crystal; space group; functional; theoretical electronic band gap [eV]; measured
monoclinic Zn2MgO3; P21/m, No. 11; HSEsol; 3.3; Zn2MgO3 (alloy, P63mc): band gap = 3.99 eV (film, optical transmission)